Calculations on TlTe₂ in #63 with r2SCAN+rVV10 yield a formation enthalpy of -0.1 eV/atom.
Calculations on pyrochlore Ho₂V₂O₇ with hybrid DFT (HSE06) (remark: 4f levels left out) yield a calculated direct band gap of 2.34 eV.
Calculations on TiMn₆Sn₆ in #191 with DFT (r2SCAN) yield an atomic volume of 19 Å³ per atom.
Calculations on MgZnTeSe in R3m with r2SCAN+rVV10 yield a density ρ of 4.51 g cm⁻³, an energy above the convex hull of competing phases of 36 meV/atom and an E_coh per atom of 3.13 eV/atom.
With r2SCAN, against HSE06's band edges, we obtain for interstitial Mg (Mgᵢ) in aluminum monoxycarbide in #166 a donor ionisation energy (EC − ED) of 0.21 eV and an ionization energy of the deepest defect level, measured from the nearer band edge of 0.78 eV.
With r2SCAN+U, we obtain for Ni2V4O9 in Cc a modulus of rigidity of 89 GPa and an E of 234 GPa.
With r2SCAN+D4, we obtain for bismuth disulfide in #12 an atomic volume of 24 Å³ per atom.
With r2SCAN+rVV10, we obtain for the (0001) surface plane of Ti₃GeC₂ MAX phase an E_surf of 2.7 J/m2.
With DFT (r2SCAN), we obtain for SrIrP in #198 a density ρ of 8.10 g cm⁻³, an energy above the convex hull of competing phases of -138 meV/atom, an E_coh per atom of 5.23 eV/atom and a DOS at EF of 0.21 per eV per atom.
With DFT (r2SCAN), we obtain for Sr₄BiRuV₆O₂₂ in #1 (remark: the magnetic order is undecided) a site magnetic moment (max.) of 0.60 μB, a magnetic polarization J of 0.02 T and a magnetic energy difference ΔE = E_other − EFM (lowest-energy other order) of 0.0 meV per magnetic atom.
Calculations on YPdPb in #189 (species: O2) with DFT (r2SCAN) yield an exothermicity of the O₂ uptake reaction of 10.49 eV per molecule and a first-step O₂ uptake by mass of 4.5 %.
Calculations on nickeline (NiAs) in P63/mmc with DFT (r2SCAN) yield an atomic volume of 14 Å³ per atom. Measurements on it find a volume of 14.07 Å³/atom (diffraction).